crystal; symmetry; case; observed; functional; remark; result
HfZrSnS₆; P3m1, trigonal; cell parameters taken from HfZrSnSe₆; -; rev-vdW-DF2; -; calculated smallest direct gap 1.552 eV
ordered Mg₀.₂₅Zn₀.₇₅O; I4̄2m, tetragonal; (001) biaxial strain, ε = +0.75%; Mg0.25Zn0.75O (alloy, wurtzite, P63mc): band gap 3.8 eV (film, 300 K, optical absorption); DFT-PBEsol; -; calculated smallest direct gap 1.157 eV
GdYAs₂; R3̄m, rhombohedral; -; -; PET-OMat-S (machine-learned potential); -; "shear modulus (Hill average) 44.04 GPa; Young's modulus (Hill average) 109.2 GPa; elastic constant C11 125.1 GPa; elastic constant C12 35.37 GPa; elastic constant C13 48.86 GPa; elastic constant C33 112.5 GPa"
TiSiO4; Cmmm; +0.5% biaxial strain in the (010) plane; -; PET-MAD-S 1.6 (machine-learned potential); -; lowest optical phonon at the zone centre (negative if imaginary) 80.98 cm⁻¹
ordered Ge₀.₃₇₅Si₀.₆₂₅; Pmm2, orthorhombic; (001) biaxial strain, ε = +3%; -; GFN1-xTB (tight binding); -; lowest optical phonon at the zone centre (negative if imaginary) 84.09 cm⁻¹
Cs₄SnTeS₃; Imm2, orthorhombic; ordered, space group Cm, 33% unlike pairs; -; DFT-r2SCAN; doubtful: it includes the strain energy of another functional's geometry; energy relative to the R3m order -4.217 meV/atom
TiSnS₄; I4̄, tetragonal; uniaxial [001] strain of +3%; -; HSE03; -; calculated band gap 1.61 eV
YAlN₂; P4/mmm, tetragonal; -; -; DFT-PBE; -; lowest optical phonon at the zone centre (negative if imaginary) -298.1 cm⁻¹
Ba (barium); Im3̄m, cubic; -; shear modulus 4.8 GPa, Young's modulus 12.4 GPa (BCC, 298 K), C11 12.6 GPa (single crystal), C12 8 GPa (single crystal); DFT-PBE; -; "density of states within about 0.2 eV of the Fermi level 1.257 states/eV per atom; mean Fermi velocity 3.731 10⁵ m/s; shear modulus (Hill average) 5.73 GPa; Young's modulus (Hill average) 14.14 GPa; elastic constant C11 11.91 GPa; elastic constant C12 7.32 GPa"
Ga4NP3; P-4m2; -; -; revPBE+D3(BJ); -; hole mass (harmonic mean over directions) 0.198 m_e
ordered CdS₀.₇₅Se₀.₂₅; Pm, monoclinic; -; -; DFT-PBEsol; -; "lattice constant a 6.797 Å; lattice constant b 4.173 Å; lattice constant c 7.229 Å; density 5.060 g/cm³; mean distance to the nearest neighbour 2.537 Å; β of the conventional cell 90.03 °"
InAl3O6; R3; -; -; MACE-MPA-0 (machine-learned potential); -; "elastic constant C44 98.90 GPa; Poisson's ratio (Hill average) 0.272; longitudinal speed of sound in a polycrystal 8.345 km/s; transverse speed of sound in a polycrystal 4.672 km/s; elastic Debye temperature 725.9 K"